Calculated properties

crystal  symmetry  functional  result  measured
Fe17O18  P-1  r²SCAN+U  max. atomic moment 3.91 μB; magnetization 0.00 T; energy gain of the FM state over the most stable alternative spin configuration -46 meV per magnetic atom  -
rock-salt CaPo  -  DFT-r2SCAN  mean atomic volume 35.0 Å³ per atom  -
Ca$_2$ZnGe$_3$  P6$_3$/mmc  DFT-r2SCAN  calculated bandgap energy 0.00 eV  -
K$_2$Te  Fm$\bar{3}$m  DFT-HSE06  calculated bandgap energy 2.93 eV  -
Mo$_2$S$_3$  P2$_1$/m  DFT-r2SCAN  modulus of rigidity 65 GPa; Young's modulus of elasticity 162 GPa  -
B1 CeSb  -  DFT-r2SCAN  compression modulus 52 GPa  bulk modulus 71.5 GPa (powder, high-pressure X-ray diffraction)
Ba$_2$CdRuO$_6$  Fm$\bar{3}$m  PBEsol+DMFT at 600 K  magnetic-ion character at the poorer band edge in DMFT, set to 0 if gapless or if a wide band determines the gap 0.00 %  -
BaNi2Sb4  Fddd  DFT-r2SCAN  mean atomic volume 27.4 Å³ per atom  -